First-principles data

Compound & Symmetry & Case & Theory & Remark & Result & observed \\
\hline
BaCo2Se3 & Cmcm & - & r²SCAN+rVV10 & - & largest atom-resolved magnetic moment 2.08 μ_B; saturation magnetic polarisation Js 0.00 T; energy gain of the FM state over the most stable alternative spin configuration -88 meV per magnetic atom & - \\
AlCrF₆ & R3̄ & - & r²SCAN+U & - & V/N 11.2 Å3/atom & - \\
CeNi₂Si₂ & I4/mmm & - & DFT-PBE & - & V/N 15.6 Å3/atom & volume 15.60 Å³/atom (diffraction) \\
K₂AgZnF₆ & I4/m & bands: r2scan & DFT (r2SCAN) & - & W (frontier d band) 0.55 eV; t_max (frontier d bands) 0.046 eV; number of dimensions spanned by the strong hopping paths 2; on-site energy spread within the frontier d manifold 0.00 eV & - \\
BaRuP & P4/nmm & - & DFT (r2SCAN) & - & net magnetization 0.00 μ_B/atom & - \\
CuFe₅O₈ & R3̄m & - & r²SCAN+U & - & theoretical energy gap 0.00 eV & - \\
Ag₃Co₂F₇ & P1 & - & r²SCAN+U & - & crystal density 5.94 g/cm^3; energy above the lowest-energy combination of other phases 27 meV/atom & - \\
Li₂SiO₃ & C2/c & - & DFT (r2SCAN) & - & crystal density 3.43 g/cm^3; energy above the lowest-energy combination of other phases 168 meV/atom; cohesive energy 5.29 eV/atom & Li2SiO3 (Cmc21): density 2.52 g/cm³ (298 K) \\
VB₄ & Pnnm & - & DFT (r2SCAN) & - & net magnetization 0.00 μ_B/atom & - \\
Sc4Hf3O12 & P-1 & - & DFT (r2SCAN) & - & V/N 11.6 Å3/atom & - \\
NaMn₂O₃(OH) & P2₁/m & - & r²SCAN+U+rVV10 & - & V/N 9.9 Å3/atom & - \\
LaIn2Sn2 & P4/m & - & DFT-PBE & - & V/N 27.9 Å3/atom & - \\
NaCl-type TlBr & - & - & vdW-DF-cx & - & crystal density 6.59 g/cm^3; energy above the lowest-energy combination of other phases 23 meV/atom & TlBr (cubic, Pm-3m): density 7.557 g/cm³ (290.3 K) \\
SrTiO₃ & R3̄ & - & r²SCAN+rVV10 & - & crystal density 4.66 g/cm^3; energy above the lowest-energy combination of other phases 142 meV/atom; cohesive energy 6.47 eV/atom & SrTiO3 (perovskite, cubic, Pm-3m): density 5.116 g/cm³ (298 K, X-ray) \\
YAg₃ & I4/mmm & - & DFT (r2SCAN) & - & net magnetization 0.00 μ_B/atom & - \\
RhO(OH) & Pmn2₁ & - & DFT (r2SCAN) & - & bulk modulus B0 206 GPa & - \\
Li₄Ba₃Cu₂S₆ & I4/mmm & - & DFT (r2SCAN) & - & V/N 19.9 Å3/atom & - \\
Li₆GeCN₂ & Imm2 & - & r²SCAN+rVV10 & - & ΔHf -0.24 eV/atom & - \\
TlCoMn3O8 & R-3m & - & hybrid DFT (HSE06) & - & theoretical energy gap 2.89 eV & - \\
RuSi4P4 & P1 & - & G₀W₀@r²SCAN & - & theoretical Eg,dir − Eg (G0W0, no excitonic effects) 0.42 eV & - \\
Cs₃Ag₂Cl₅ & P4̄m2 & - & r²SCAN+rVV10 & - & V/N 30.7 Å3/atom & - \\
Cr₅O₁₂ & Fmm2 & - & r²SCAN+rVV10 & - & ΔHf -1.94 eV/atom & Cr5O12 (Pbcn): formation enthalpy -2935.1 kJ/mol (298 K) \\
BaCaZnP2 & Cmc21 & - & LAK & - & ΔHf -1.13 eV/atom & - \\
ThPtGe & P6₃mc & - & DFT (r2SCAN) & - & ΔHf -1.20 eV/atom & - \\
hexagonal diamond Sn & P6₃/mmc & - & DFT (r2SCAN) & - & ΔHf 0.02 eV/atom & Sn (grey, Fd-3m): formation enthalpy -2.09 kJ/mol (298 K, relative to white Sn) \\
LaThTe₂Cl₃ & Cmcm & - & r²SCAN+rVV10 & - & crystal density 6.11 g/cm^3; energy above the lowest-energy combination of other phases 197 meV/atom; cohesive energy 4.84 eV/atom & - \\
MgTi₂CrPd₂ & P4/mmm & - & DFT (r2SCAN) & - & ΔHf -0.45 eV/atom & - \\
Rb₂AgMoF₆ & Fm3̄m & - & r²SCAN+U & the magnetic order is undecided & largest atom-resolved magnetic moment 1.74 μ_B; saturation magnetic polarisation Js 0.20 T; energy gain of the FM state over the most stable alternative spin configuration 0.0 meV per magnetic atom & - \\
Cu₂CrSnS₄ & I4̄2m & - & DFT (r2SCAN) & - & V/N 20.1 Å3/atom & - \\
Mo₃P & I4̄2m & - & DFT-PBE & - & bulk modulus B0 256 GPa & - \\
LaVS₃ & Pnma & - & r²SCAN+rVV10 & - & ΔHf -1.91 eV/atom & - \\
BaAg₄Cd & P6̄m2 & - & the RPA on formation and cohesion (on PBEsol's orbitals) & - & RPA cohesive energy 2.42 eV/atom; compound formation energy from RPA total energies -0.17 eV/atom & - \\